Calculated properties

formula, symmetry, case, lab value, functional, mean atomic volume [Å³/atom]
Ru₅Pt₂Si₂Ge₂, "P3m1, no. 156", -, -, PET-OMat-S (machine-learned potential), 15
CrNi₈, "I4/mmm, no. 139", -, -, r2SCAN meta-GGA, 11
MoCr2C, Cmcm, -, -, SG4, 10
V₃Rh₂Pt, "P4/mmm, no. 123", -, -, rSCAN, 14
ScFeNiGe₂, "I4̄m2, no. 119", -, -, DFT (PBEsol), 15
Ge2Sn2TeSSe2, Cm, at 1 GPa, -, rev-vdW-DF2, 25
GaCl₂, "Cm, no. 8", -, GaCl2 (Pnna): volume = 27.92 Å³/atom (diffraction), optB88-vdW, 29
BaAl₂NbO₆, "I4̄2m, no. 121", at 6 GPa, -, DFT (PBEsol), 10